Calculated properties

cobalt chloride (CoCl<sub>2</sub>) in Pa-3, no. 205 by HSE06 -> computed minimum vertical gap between the valence and conduction bands 3.73 eV [experiment: CoCl2 (R-3m): optical gap 3.35 eV (single crystal, charge-transfer absorption edge)]
Mg<sub>3</sub>AsP in P3m1, no. 156 by HSE06 -> computed minimum vertical gap between the valence and conduction bands 2.17 eV
CuLaO<sub>2</sub> in Pa-3, no. 205 by r²SCAN -> cell volume per atom 14.9 Å^3/atom [experiment: CuLaO2 (R-3m): volume 18.10 Å³/atom (diffraction)]
Sr2CoTcO6 in C2/m by r2SCAN+U -> cell volume per atom 12.2 Å^3/atom
Ga<sub>2</sub>CoMn<sub>4</sub>V in R3m, no. 160 by r²SCAN -> E<sub>f</sub> -0.20 eV per atom
Ag<sub>2</sub>CuMg<sub>3</sub>Pr<sub>3</sub> in P-62m, no. 189 by PBE -> E<sub>f</sub> -0.23 eV per atom
PtKRbC<sub>2</sub> in P3m1, no. 156 by r2SCAN+rVV10 -> G 19 GPa, Young's modulus 49 GPa
cerium scandate (CeScO<sub>3</sub>) in Pnma, no. 62 by r²SCAN -> crystallographic density D<sub>x</sub> 5.90 g/cc, energy above the convex hull of competing phases -30 meV atom⁻¹, crystal binding energy relative to isolated atoms 7.09 eV per atom
TlAc<sub>2</sub>Sb<sub>4</sub> in P-4m2, no. 115 by r2SCAN+rVV10 -> computed E<sub>gap</sub> 0.00 eV
V<sub>2</sub>CrO<sub>3</sub> in P4/mmm, no. 123 by PBE -> E<sub>f</sub> -1.82 eV per atom
P4O8 in C2/c by r2SCAN+D4 -> E<sub>f</sub> -1.93 eV per atom
Pb<sub>3</sub>C<sub>2</sub>O<sub>6</sub>F<sub>2</sub> in C2, no. 5 by r2SCAN+rVV10 -> cell volume per atom 13.4 Å^3/atom
Ca<sub>2</sub>BN<sub>5</sub> in C2/m, no. 12 by r2SCAN, from the elastic constants -> polycrystalline longitudinal sound velocity 5.71 km/s, shear-wave speed in the polycrystal 2.52 km/s, Debye characteristic temperature from elastic data 314 K
manganese(III) fluoride (MnF<sub>3</sub>) in P6<sub>3</sub>22, no. 182 by r²SCAN -> magnetic moment per atom 1.00 μB per atom
orthorhombic FeLuO<sub>3</sub> by r2SCAN+U -> cell volume per atom 11.0 Å^3/atom [experiment: volume 10.94 Å³/atom (diffraction)]
Ru<sub>3</sub>VRb<sub>2</sub>As<sub>4</sub> in P4<sub>2</sub>/mcm, no. 132, spin-restricted by r2SCAN+rVV10 -> crystallographic density D<sub>x</sub> 6.19 g/cc, crystal binding energy relative to isolated atoms 4.31 eV per atom, N(E<sub>F</sub>) 0.915 per eV per atom
Mo<sub>4</sub>TlO<sub>6</sub> in P4/mbm, no. 127 by r²SCAN -> crystallographic density D<sub>x</sub> 8.30 g/cc, crystal binding energy relative to isolated atoms 5.50 eV per atom, N(E<sub>F</sub>) 0.26 per eV per atom
BeSc<sub>2</sub>Si<sub>2</sub> in P4/mbm, no. 127 by PBE -> magnetic moment per atom 0.00 μB per atom
Fe<sub>9</sub>O<sub>10</sub> in P-1, no. 2, element: Fe by r²SCAN -> ⁵⁷Fe IS range over all sites 0.32 mm/s, ⁵⁷Fe quadrupole splitting 1.84 mm/s
GaFeN<sub>2</sub>F<sub>6</sub> in Ima2, no. 46 by r2SCAN+U -> crystallographic density D<sub>x</sub> 3.30 g/cc, energy above the convex hull of competing phases 14 meV atom⁻¹
Pd<sub>3</sub>Th<sub>3</sub>As<sub>4</sub> in I-43d, no. 220 by HSE06 -> computed minimum vertical gap between the valence and conduction bands 1.71 eV
Cs2MgBr4 in I4/mmm by HSE06 -> computed E<sub>gap</sub> 5.00 eV
Zn2Al in P-3m1 by r²SCAN -> magnetic moment per atom 0.00 μB per atom
pyrargyrite silver thioantimonite by r2SCAN, on the structure from r2SCAN+rVV10, of the electrons alone, at long wavelengths -> refractive index n (r2SCAN) 2.922, Δn (r2SCAN) 0.164 [experiment: refractive index 3.1 (pyrargyrite, at 589 nm), size of the birefringence 0.203 (pyrargyrite, at 589 nm)]
BaSrMnWO6 in F-43m by r2SCAN+U -> crystallographic density D<sub>x</sub> 6.89 g/cc, energy above the convex hull of competing phases 19 meV atom⁻¹
VPa<sub>2</sub>S<sub>5</sub> in C2/c, no. 15 by r²SCAN -> crystallographic density D<sub>x</sub> 6.74 g/cc, crystal binding energy relative to isolated atoms 5.81 eV per atom
AlInCs<sub>2</sub>H<sub>6</sub> in Fm-3m, no. 225 by r²SCAN -> crystallographic density D<sub>x</sub> 4.06 g/cc, energy above the convex hull of competing phases 127 meV atom⁻¹, crystal binding energy relative to isolated atoms 2.30 eV per atom
CdSO4 in I-4 by r²SCAN -> magnetic moment per atom 0.00 μB per atom
PtPdMn<sub>2</sub> in P4/mmm, no. 123 by PBE -> magnetic moment per atom 0.00 μB per atom
Co<sub>2</sub>FeTi in Pm-3m, no. 221 by r²SCAN -> largest local moment 3.16 μB, μ_0M_s 1.35 T, magnitude of the spin polarisation P at the Fermi energy 33 %, min(E<sub>non</sub>-FM) − E<sub>FM</sub> 184 meV per magnetic atom
Ti3TaC4 in I4/mmm by r²SCAN -> E<sub>f</sub> -0.97 eV per atom
Be<sub>2</sub>MgN<sub>2</sub> in P-3m1, no. 164 by r2SCANh -> E<sub>f</sub> -1.23 eV per atom